Simulation summary

crystal; space group; system; method; remark; result; observed
ordered SrHf0.5Zr0.5O3; #87; -; DFT-PBEsol; -; "lattice constant a 5.725 Å; lattice constant c 8.297 Å; density 6.605 g/cm³; mean distance to the nearest neighbour 2.176 Å"; -
Mn2AlB2 MAB phase; -; no spin; DFT-PBE; -; "lattice constant a 2.892 Å; lattice constant b 11.06 Å; lattice constant c 2.820 Å; density 5.833 g/cm³; mean distance to the nearest neighbour 2.006 Å"; Mn2AlB2 (Cmmm): a = 2.92, b = 11.08, c = 2.89 Å (diffraction, on the paper's own axes)
Er4Co3Ga8Sn8; #123; -; DFT-PBE; -; "lattice constant a 6.258 Å; lattice constant c 12.05 Å"; -
K2B2MnO6; #166; -; PBE+U; -; "lattice constant a 5.107 Å; lattice constant c 17.58 Å"; -
As2S3; -; sheet, -1% uniaxial strain in its plane, at right angles to a shortest lattice vector; DFT-PBEsol; -; "lattice constant a 5.880 Å; lattice constant b 8.432 Å; mean distance to the nearest neighbour 2.270 Å; height between the outermost atoms 2.557 Å; shortest distance from S to its first shell of neighbours 2.267 Å; longest distance from S to its first shell of neighbours 2.294 Å"; -
TaVO5; #6; -; DFT-PBE; -; "lattice constant a 3.838 Å; lattice constant b 3.680 Å; lattice constant c 6.528 Å; density 5.724 g/cm³; mean distance to the nearest neighbour 1.830 Å; β of the conventional cell 101.1 °"; -
Te2V2O9; #43; -; DFT-PBE; -; "lattice constant a 6.982 Å; lattice constant b 29.04 Å; lattice constant c 7.221 Å; density 4.547 g/cm³; mean distance to the nearest neighbour 1.791 Å; shortest distance from V to its first shell of neighbours 1.622 Å"; a = 6.794, b = 28.01, c = 7.218 Å (diffraction, on the paper's own axes)
BaSi; Cmcm; at 0.5 GPa; DFT-PBE; -; "lattice constant a 5.034 Å; lattice constant b 12.06 Å; lattice constant c 4.134 Å; density 4.376 g/cm³; mean distance to the nearest neighbour 2.951 Å; shortest distance from Ba to its first shell of neighbours 3.404 Å"; "BaSi (Cmcm): a = 5.028, b = 11.929, c = 4.131 Å (diffraction, on the paper's own axes); BaSi (Cmcm) at ambient pressure: density = 4.433 g/cm³ (X-ray)"
Fe7Co; #10; -1% uniaxial strain along [010]; DFT-PBEsol; -; "lattice constant a 2.425 Å; lattice constant b 3.910 Å; lattice constant c 9.203 Å; density 8.592 g/cm³; mean distance to the nearest neighbour 2.405 Å; shortest distance from Co to its first shell of neighbours 2.405 Å"; -
Hf2TiS3Se3; #8; -1.5% biaxial strain in the (001) plane; r2SCAN+D3(BJ); -; "lattice constant a 18.53 Å; lattice constant b 3.566 Å; lattice constant c 6.034 Å; density 6.149 g/cm³; mean distance to the nearest neighbour 2.511 Å; shortest distance from Hf to its first shell of neighbours 2.509 Å"; -
rutile GeO2; #136; at 9 GPa; DFT-PBEsol; -; "lattice constant a 4.360 Å; lattice constant c 2.869 Å; density 6.371 g/cm³; mean distance to the nearest neighbour 1.871 Å; shortest distance from Ge to its first shell of neighbours 1.871 Å; longest distance from Ge to its first shell of neighbours 1.881 Å"; "GeO2 (rutile, P42/mnm) at ambient pressure: a = 4.395, c = 2.859 Å; GeO2 (tetragonal, P42/mnm) at ambient pressure: density = 6.239 g/cm³ (298 K)"
Sr2SnTiO6; #225; -; DFT-PBEsol; -; "lattice constant a 7.961 Å; density 5.764 g/cm³; mean distance to the nearest neighbour 2.126 Å; shortest distance from Sr to its first shell of neighbours 2.815 Å; longest distance from Sr to its first shell of neighbours 2.815 Å"; -
VN; #186; +1% biaxial strain in the (0001) plane; DFT-PBE; -; "lattice constant a 3.036 Å; lattice constant c 5.427 Å; density 4.979 g/cm³; mean distance to the nearest neighbour 1.868 Å; shortest distance from V to its first shell of neighbours 1.868 Å; longest distance from V to its first shell of neighbours 1.946 Å"; unstrained VN (phase not stated): density = 6.13 g/cm³ (cubic)
FeSe; #129; -; rev-vdW-DF2; doubtful; "lattice constant a 3.643 Å; lattice constant c 5.478 Å; density 6.158 g/cm³; mean distance to the nearest neighbour 2.300 Å"; a = 3.762 Å (tetragonal), density = 6.7 g/cm³ (300 K)
YAlSe3; #155; -2% biaxial strain in the (0001) plane; DFT-PBEsol; -; "lattice constant a 6.656 Å; lattice constant c 18.54 Å; density 4.941 g/cm³; mean distance to the nearest neighbour 2.608 Å; shortest distance from Al to its first shell of neighbours 2.564 Å; longest distance from Al to its first shell of neighbours 2.601 Å"; -
CuSbOS; #160; at 4 GPa; DFT-PBE; -; "lattice constant a 3.865 Å; lattice constant c 15.55 Å; density 5.779 g/cm³; mean distance to the nearest neighbour 2.245 Å; shortest distance from S to its first shell of neighbours 2.258 Å; longest distance from S to its first shell of neighbours 2.470 Å"; -